- zinc-blende HfC in #216: SevenNet-0 (machine-learned potential) bulk modulus K 162 GPa; vs experiment: HfC (Fm-3m): bulk modulus = 241 GPa (298 K)
- HfTiGe2 in #11: PET-MAD-S 1.6 (machine-learned potential) bulk modulus K 119 GPa
- Ti3NbN4 in #123: SevenNet-l3i5 (machine-learned potential) bulk modulus K 296 GPa
- InGaAsBi in #25: PET-MAD-S 1.6 (machine-learned potential) bulk modulus K 47 GPa
- Al3SbAs2 in #119: r2SCAN+rVV10 bulk modulus K 71 GPa
- NbP in #194: r2SCAN bulk modulus K 190 GPa; vs experiment: NbP (I41md): bulk modulus = 207 GPa (synchrotron XRD in a diamond anvil cell)
- CuAu-I ordered InGaAs2 in #115: PET-OMAD-S+D3(BJ) (machine-learned potential) bulk modulus K 63 GPa
- SnGeSi2O8 in Pm: PBEsol bulk modulus K 246 GPa
- InGa3Sb3As in #8: PET-OMat-S (machine-learned potential) bulk modulus K 44 GPa
- Mn3PtCo2Sb3 in #156: PET-OMat-S (machine-learned potential) bulk modulus K 114 GPa
- Fe8Co5Ni3 in #10: MACE-MPA-0 (machine-learned potential) (remark: doubtful: it relaxed to a cell whose proportions differ from the given one's by over 8%) bulk modulus K 190 GPa
- TaNbCr3Mn in #160: MACE-MPA-0 (machine-learned potential) bulk modulus K 217 GPa
- LiCuHgI4 in #16: PBEsol bulk modulus K 23 GPa
- ZnGeN2 in #160: PET-OMAD-S+D3(BJ) (machine-learned potential) bulk modulus K 167 GPa
- Al2TeSe in #156: rev-vdW-DF2 bulk modulus K 27 GPa
- BiRuO3 in #161: PBE bulk modulus K 141 GPa
- Mo: PBE bulk modulus K 261 GPa; vs experiment: bulk modulus = 273 GPa (bcc, 298 K)
- MgCdZnSe3 in #156: PBE bulk modulus K 48 GPa
- HgZnS2 in #156: PBE bulk modulus K 58 GPa
- Rb2InAlSe4 in #121: PET-OMat-S (machine-learned potential) bulk modulus K 20 GPa
- CoCu in #166: MACE-MPA-0 (machine-learned potential) bulk modulus K 175 GPa
- In2Al2PAs3 in #25, at the lattice parameters of In2Al2PSb3: MACE-MPA-0+D3(BJ) (machine-learned potential) bulk modulus K 31 GPa
- wurtzite BP in #186: PET-OMat-S (machine-learned potential) bulk modulus K 157 GPa; vs experiment: BP (F-43m): bulk modulus = 173 GPa
- S in #152: PET-MAD-S 1.6 (machine-learned potential) (remark: doubtful: it relaxed to a cell whose proportions differ from the given one's by over 8%) bulk modulus K 10 GPa; vs experiment: S (Fddd): bulk modulus = 7.8 GPa (298 K)